We ran SevenNet-0 (machine-learned potential) on ordered Mg0.5Cd0.5SnO2 (#156) and found that its average volume per atom is 17.1 Å³ per atom. When Hf3GeO8 (#148) is calculated with PET-OMAD-S+D3(BJ) (machine-learned potential) (remark: doubtful), the average volume per atom is 10.4 Å³ per atom. We ran PBEsol on half-Heusler YPtBi ((111) in-plane biaxial strain of -3%) and found that its average volume per atom is 23.7 Å³ per atom. When Cd5Zn5S2Te8 (Cm) is calculated with Stillinger-Weber (force field), the average volume per atom is 29.1 Å³ per atom. We ran PBEsol on TlPbBr3 (Pm-3m) and found that its average volume per atom is 39.5 Å³ per atom. We ran PET-OMAD-S (machine-learned potential) on hexagonal InGaO3 ((0001) in-plane biaxial strain of -1%) and found that its average volume per atom is 11.5 Å³ per atom. As measured, unstrained InGaO3 (P63/mmc) has a volume of 11.42 Å³/atom (diffraction). We ran GFN1-xTB (tight binding) on ordered Ga0.5In0.5P (#156) and found that its average volume per atom is 24.1 Å³ per atom. We ran PET-MAD-S 1.6 (machine-learned potential) on Mo3IrCuAl3 (#156) and found that its average volume per atom is 15.6 Å³ per atom. When CdC6 (#191) (at 3 GPa) is calculated with GFN1-xTB (tight binding), the average volume per atom is 14.4 Å³ per atom. When Rb5Cl4I (P4/mmm) (at 0.5 GPa) is calculated with PBE, the average volume per atom is 37.9 Å³ per atom. When Cu2MnPbS4 (#121) is calculated with MACE-MPA-0 (machine-learned potential), the average volume per atom is 20.9 Å³ per atom. We ran r2SCAN on CoNiAu2Sn4 (C2/m) (-4.5% biaxial strain in the (001) plane) and found that its average volume per atom is 18.8 Å³ per atom. We ran PET-OMat-S (machine-learned potential) on ordered Al0.75Ga0.25N (#221) (at 6 GPa) and found that its average volume per atom is 8.6 Å³ per atom. When Ba2CaWS6 (#87) ((001) in-plane biaxial strain of -3%) is calculated with PBEsol, the average volume per atom is 23.3 Å³ per atom. When V6RuGe (#200) is calculated with MACE-MPA-0 (machine-learned potential), the average volume per atom is 13.2 Å³ per atom. When HfTaNb2N4 (#10) (at 2.5 GPa) is calculated with PBEsol, the average volume per atom is 10.7 Å³ per atom.